Compound  Symmetry  System  Theory  Remark  Result  experiment
MgC2  P42/mnm  -  r2SCAN  -  shear modulus 29 GPa; Young's modulus 78 GPa  -
monoclinic LiAlAs₂O₇  C2, #5  -  the RPA on formation and cohesion (on r²SCAN's orbitals)  -  cohesive energy by the RPA 4.59 eV per atom; formation energy by the RPA -2.09 eV per atom  -
rhombohedral HgCdSeS  R3m, #160  -  HSE06  -  theoretical least direct gap 0.66 eV; theoretical band gap with spin-orbit coupling 0.54 eV  -
triclinic KCl₅  P-1, #2  (111) slab  r²SCAN+rVV10  -  surface energy 0.1 J/m2  -
WZ InAs  -  -  the RPA on a second structure type (on r²SCAN's orbitals)  -  relative energy of the rock-salt form by the RPA 201 meV per atom  -
monoclinic GeSi₂As₃  C2/m, #12  -  rev-vdW-DF2  -  density 4.22 g/cm³; energy above competing phases -1 meV/atom  -
Cu2ZnGeSe2S2  Pmn21  -  r2SCAN  -  volume 20 Å³/atom  -
orthorhombic BaNi₂Cu₃  Cmcm, #63  -  PBEsol+DMFT at 600 K with a fixed double counting, paramagnetic  -  paramagnet's gap by DMFT 0.0 eV; mass enhancement by DMFT 1.39; electronic heat capacity coefficient γ by DMFT, per formula unit 14.5 mJ/(mol K²); largest instantaneous local moment along one axis by DMFT 0.96 μB; paramagnet's largest lasting local moment along one axis by DMFT 0.15 μB  -
Y2CoAl4Ge2  I4/mmm  -  r2SCAN  -  net magnetic moment 0.0 μB/atom  -
Hg2CdTe3  Cc  -  r²SCAN+rVV10  -  shear modulus 13 GPa; Young's modulus 36 GPa  -
orthorhombic MnFeAl₁₂  Amm2, #38  (010) slab  r2SCAN  -  surface energy 1.3 J/m2  -
orthorhombic Cs₂ZrSe₃  Cmcm, #63  -  HSE06  -  theoretical band gap 2.1 eV  -
L11 NiCu  -  -  r²SCAN+DMFT at 600 K with a fixed double counting, paramagnetic  -  paramagnet's gap by DMFT 0.0 eV; largest instantaneous local moment along one axis by DMFT 0.97 μB; paramagnet's largest lasting local moment along one axis by DMFT 0.17 μB  -
TiO₂(B)  -  -  HSE06  -  Young's modulus in HSE06 188 GPa; shear modulus in HSE06 70 GPa; bulk modulus 204.9 GPa  TiO2 (phase not stated): Young's modulus 283 GPa (298 K, isotropic average from single-crystal elastic constants), bulk modulus 203 GPa (adiabatic, with K' = 4.9, shock compression); TiO2 (rutile, P42/mnm): shear modulus 110 GPa (298 K)
cubic Au  Fm-3m, #225  -  r2SCAN  -  formation energy 0.0 eV/atom  -
calcite-type VBO₃  -  -  r2SCAN  -  volume 9 Å³/atom  volume 8.64 Å³/atom (diffraction)
trigonal Ti₃NbAu₂C₂  P3m1, #156  -  r2SCAN  -  density 9.62 g/cm³; energy above competing phases 39 meV/atom; cohesive energy 5.99 eV/atom; states at Fermi level 0.71 per eV per atom  -
TlCo3O6  C2/m  -  r²SCAN+U  -  theoretical band gap 1.4 eV  -
GeSi2S6  C2/c  -  r2SCAN  -  net magnetic moment 0.0 μB/atom  -
tetragonal Nb₂Pd₃  I4/mmm, #139  -  r2SCAN  -  shear modulus 70 GPa; Young's modulus 188 GPa  -
MnIr4  I4/m  -  PBEsol  -  bulk modulus 324 GPa  -
monoclinic Be₃(PO₄)₂·2H₂O  C2/c, #15  -  r²SCAN+rVV10  -  density 2.48 g/cm³; energy above competing phases -14 meV/atom; cohesive energy 5.22 eV/atom  -
cubic Ho₆Mn₂₃  Fm-3m, #225  -  r2SCAN  -  formation energy -0.1 eV/atom  -
hexagonal ZrMn₆GaSn₅  P-6m2, #187  -  r²SCAN+DMFT at 600 K with a fixed double counting  -  magnetic ions' share of the states at the poorer edge of the gap by DMFT, taken as 0 if there is no gap or a wide band sets it 0.00 %  -
Sr2ScF7  P21/c  -  r²SCAN+rVV10  -  volume 13 Å³/atom  -
trigonal CrTa₂S₆  P-31m, #162  -  r2SCAN  -  volume 19 Å³/atom  -
cubic Gd₃Ni₆Ga₂  Im-3m, #229  -  r2SCAN  not an altermagnet  spin polarisation of a current along its best direction 0.00 %; largest altermagnetic splitting 0.00 eV; mean altermagnetic splitting 0.000 eV  -
hexagonal V₃GaC₂  P6₃/mmc, #194  -  r2SCAN  -  shear modulus 152 GPa; Young's modulus 370 GPa  -
monoclinic SrCaFe₄O₇  Cc, #9  -  the RPA on the spins' coupling (on r²SCAN+U's orbitals)  -  lead of parallel spins by the RPA -121 meV per magnetic atom  -
TlSe-type InGaTe2  I4/mcm  -  r²SCAN+rVV10  -  volume 30 Å³/atom  -
tetragonal GaAlBi₂  I-42d, #122  -  r²SCAN+rVV10  -  formation energy 0.0 eV/atom  -
D019 Co3Pt  P63/mmc  -  PBEsol+DMFT at 600 K with a fixed double counting, paramagnetic  -  paramagnet's gap by DMFT 0.0 eV; mass enhancement by DMFT 2.32; electronic heat capacity coefficient γ by DMFT, per formula unit 75.3 mJ/(mol K²); largest instantaneous local moment along one axis by DMFT 1.69 μB; paramagnet's largest lasting local moment along one axis by DMFT 0.95 μB  -